Compound & Symmetry & Case & Functional & Result & lab value \\
\hline
Al$_6$PAs$_5$ & No. 21 & under biaxial strain of +1.5% in the (001) plane & r2SCAN & lowest zone-center optical phonon frequency (negative if imaginary) 100.9 1/cm; mean κ$_{lat}$ (T = 300 K) 52.37 W/m·K; Tr(κ$_L$)/3 at 300 K with zero isotopic mass variance 52.37 W/m·K & - \\
CdZn$_2$S$_3$ & No. 9 & - & PBEsol & lowest zone-center optical phonon frequency (negative if imaginary) 53.81 1/cm; average high-frequency dielectric constant 6.221; static refractive index n(0) averaged over directions 2.494 & - \\
CsSiS$_3$ & No. 2 & uniaxial strain ∥ [100]: +0.75% & PBEsol & lowest zone-center optical phonon frequency (negative if imaginary) 50.91 1/cm; average high-frequency dielectric constant 4.774; static refractive index n(0) averaged over directions 2.185 & - \\
TaNb3C2P2 & P3m1 & - & r2SCAN & lowest zone-center optical phonon frequency (negative if imaginary) 110.1 1/cm & - \\
PdPt$_2$Bi$_2$ & No. 166 & - & SevenNet-0 (machine-learned potential) & lowest zone-center optical phonon frequency (negative if imaginary) 63.22 1/cm & - \\
BeMg$_4$SSe$_4$ & No. 160 & - & PBEsol & lowest zone-center optical phonon frequency (negative if imaginary) 31.80 1/cm; average high-frequency dielectric constant 4.923; static refractive index n(0) averaged over directions 2.219; optical anisotropy Δn (n$_e$ − n$_o$) -0.021 & - \\
YLi$_4$Ag & No. 216 & - & HISS & lowest zone-center optical phonon frequency (negative if imaginary) 72.05 1/cm & - \\
chalcopyrite CdGeAs$_2$ & No. 122 & - & SOGGA & lowest zone-center optical phonon frequency (negative if imaginary) 39.61 1/cm & - \\
ordered Ba$_{0.8}$Ca$_{0.2}$Te & No. 139 & - & PBE0 & lowest zone-center optical phonon frequency (negative if imaginary) 26.79 1/cm & - \\
ScCo$_2$In & No. 225 & - & HSE06 & lowest zone-center optical phonon frequency (negative if imaginary) 206.8 1/cm & - \\
Au$_2$HgGeS$_2$Te$_2$ & No. 42 & - & PBEsol & lowest zone-center optical phonon frequency (negative if imaginary) -27.12 1/cm & - \\
Cd$_3$Hg$_2$Zn$_3$S$_8$ & No. 156 & - & HSE06 & lowest zone-center optical phonon frequency (negative if imaginary) 19.28 1/cm & - \\
SrAl$_2$As$_2$ & No. 194 & - & r2SCAN & lowest zone-center optical phonon frequency (negative if imaginary) 47.98 1/cm & - \\
Mg$_3$Cu$_4$S$_5$Se$_2$ & No. 160 & - & r2SCAN & lowest zone-center optical phonon frequency (negative if imaginary) 22.13 1/cm & - \\
ordered Al$_{0.5}$In$_{0.5}$N & No. 115 & [100] axis strained by +3%, remaining dimensions unchanged & r2SCAN & lowest zone-center optical phonon frequency (negative if imaginary) 209.2 1/cm; average high-frequency dielectric constant 5.826; static refractive index n(0) averaged over directions 2.414 & - \\
Cu$_3$Ir$_4$Ge$_2$ & No. 164 & - & r2SCAN & lowest zone-center optical phonon frequency (negative if imaginary) 80.63 1/cm & - \\
PN$_2$F$_5$ & No. 71 & - & r²SCAN+D3(BJ) & lowest zone-center optical phonon frequency (negative if imaginary) -395.2 1/cm & - \\
wurtzite CdSe & P63mc & -1% biaxial strain in the (10-10) plane & r2SCAN & lowest zone-center optical phonon frequency (negative if imaginary) 32.56 1/cm; mean κ$_{lat}$ (T = 300 K) 7.312 W/m·K; κ$_L$ perpendicular to c at 300 K 7.209 W/m·K; c-axis lattice thermal conductivity at 300 K 7.519 W/m·K; Tr(κ$_L$)/3 at 300 K with zero isotopic mass variance 7.490 W/m·K & CdSe (hexagonal, P63mc): thermal conductivity 6.9 W/(m K) (single crystal, along c, undoped); unstrained CdSe (P63mc): thermal conductivity 9 W/(m K) (300 K, approximate); unstrained CdSe (hexagonal, point group 6mm, P63mc): thermal conductivity 6.2 W/(m K) (single crystal, in the basal plane, 293 K) \\
Fe3PtB2 & Fmm2 & - & SevenNet-l3i5 (machine-learned potential) & lowest zone-center optical phonon frequency (negative if imaginary) -251.0 1/cm & - \\
Sr2CuZnN & P4/mmm & - & PBEsol & lowest zone-center optical phonon frequency (negative if imaginary) 57.23 1/cm & - \\
Ir$_3$Pd$_3$Ge$_2$Si & No. 38 & - & PBEsol & lowest zone-center optical phonon frequency (negative if imaginary) 38.60 1/cm & - \\
Pt5Au & P4/mmm & at 15 GPa & PET-OMAD-S (machine-learned potential) & lowest zone-center optical phonon frequency (negative if imaginary) 52.65 1/cm & - \\
Ti$_2$Ir & No. 139 & - & HISS+SOC & lowest zone-center optical phonon frequency (negative if imaginary) 187.6 1/cm & - \\
HfRhPtGa & No. 119 & - & PBEsol & lowest zone-center optical phonon frequency (negative if imaginary) 115.5 1/cm; ρ$_{ph}$(300 K) in the ab plane 36.84 μΩ-cm; 300 K lattice-scattering resistivity along c 12.86 μΩ-cm; EPC constant λ 0.116; electron mean free path at 300 K 21.50 nm & - \\
BAlAs$_2$ & No. 25 & under biaxial strain of -1.5% in the (001) plane & PBEsol & lowest zone-center optical phonon frequency (negative if imaginary) 58.58 1/cm & - \\
NbReMo$_2$Se$_8$ & No. 25 & under biaxial strain of +1.5% in the (010) plane & r²SCAN+rVV10 & lowest zone-center optical phonon frequency (negative if imaginary) 24.78 1/cm & - \\
Sr$_2$MgS$_3$ & No. 164 & - & r2SCAN & lowest zone-center optical phonon frequency (negative if imaginary) 90.80 1/cm; mean κ$_{lat}$ (T = 300 K) 2.610 W/m·K; κ$_L$ perpendicular to c at 300 K 2.409 W/m·K; c-axis lattice thermal conductivity at 300 K 3.010 W/m·K; Tr(κ$_L$)/3 at 300 K with zero isotopic mass variance 2.623 W/m·K & - \\
AlVO$_4$ & No. 13 & at 3 gigapascals & r2SCAN & lowest zone-center optical phonon frequency (negative if imaginary) 136.0 1/cm; average high-frequency dielectric constant 6.267; static refractive index n(0) averaged over directions 2.503 & - \\
Cd$_2$Mg$_3$S$_2$Te$_3$ & No. 160 & under biaxial strain of -1% in the (0001) plane & HSE06 & lowest zone-center optical phonon frequency (negative if imaginary) 23.99 1/cm & - \\
ScIn$_3$AlN$_5$ & No. 160 & uniaxial strain ∥ [1-100]: +2% & r2SCAN & lowest zone-center optical phonon frequency (negative if imaginary) 54.58 1/cm & - \\
InGa4As2Sb3 & R3m & +1.5% uniaxial strain along [0001] & r2SCAN & lowest zone-center optical phonon frequency (negative if imaginary) 34.66 1/cm & - \\
HfSiO4 & I41/amd & +3% shear strain between [110] and [001] & PBEsol & lowest zone-center optical phonon frequency (negative if imaginary) 135.0 1/cm; mean κ$_{lat}$ (T = 300 K) 18.35 W/m·K; κ$_L$ perpendicular to c at 300 K 17.82 W/m·K; c-axis lattice thermal conductivity at 300 K 19.42 W/m·K; Tr(κ$_L$)/3 at 300 K with zero isotopic mass variance 18.46 W/m·K & unstrained HfSiO4 (I41/amd): thermal conductivity 13.3 W/(m K) (polycrystal, 97.6% dense, 303 K, laser flash and hot disk), thermal conductivity 11 W/(m K) (polycrystal, 295 K) \\